Calculated properties

## ScCoBC [Pm], 100% unlike-species pairs, Pm ordering
HSE results
remark: doubtful: it includes the strain energy of another functional's geometry
energy relative to the Pmm2 ordering: -38.16 meV/atom

## Ti₂Au₂C [R3̄m]
vdW-DF3-opt2 results
mean density of states in a window of roughly ±0.2 eV centred on E_F: 0.462 states/eV per atom

## wadsleyite (Mg2SiO4) [Imma], at 5 GPa
r²SCAN results
calculated E_gap: 5.76 eV
observed: Mg2SiO4 (forsterite, Pnma) at ambient pressure: band gap 7.8 eV

## Re3Cr2 [P4/mmm]
PET-OMat-S (machine-learned potential) results
K_0: 297 GPa

## CaFe₄Sb₁₂ skutterudite, AFM, alternating (110) planes
GGA-PBEsol results
net spin moment: 0.00 μB per atom

## MgCu₂SiS₄ [I4̄2m]
N12 results
Debye temperature Θ_D from the average sound velocity: 385.5 K

## K₂PdH₆ [Fm3̄m]
GGA-PBEsol results
average electron effective mass: 0.58 m_0

## Sc₄Ag₂NiAl [R3̄m]
GGA-PBEsol results
remark: without LO-TO splitting
highest phonon wavenumber at q = 0 (without LO–TO splitting): 282 1/cm

## Bi₂TeO₆ [Cmce]
r2SCAN+rVV10 results
energy at which optical absorption first reaches 10 per micrometre: 3.370 eV
optical reflectance for 589 nm light: 17.54 %
index of refraction at 589 nm: 2.442
optical constant k at λ = 589 nm: 0.001
index of refraction at 193 nm: 2.383
optical constant k at λ = 193 nm: 1.354

## NiTe₂ [P6₃/mmc]
rVV10 results
cell volume per atom: 24.9 Å3/atom
observed: NiTe2 (P-3m1): volume 22.94 Å³/atom (diffraction)

## Sr₂Pd₃ZnGe₄ [P4̄m2], under uniaxial strain of +1% in the [001] direction, other dimensions fixed
r²SCAN results
mean density of states in a window of roughly ±0.2 eV centred on E_F: 0.431 states/eV per atom
ΔE vs. the undeformed cell: 0.831 meV/atom
longitudinal stress in uniaxial tension (+) or compression (−): 1.216 GPa

## Mo₅Ge₃ [I4/mcm], under 4 GPa pressure
r²SCAN results
lattice parameter along the a axis: 9.803 Å
c: 4.932 Å
calculated density: 9.777 g/cm³
mean distance to the closest neighbouring atom: 2.542 Å
average nearest-neighbor distance at the 10-coordinate Ge site: 2.668 Å
observed: Mo5Ge3 (W5Si3 type, I4/mcm) at ambient pressure: a = 9.837, c = 4.973 Å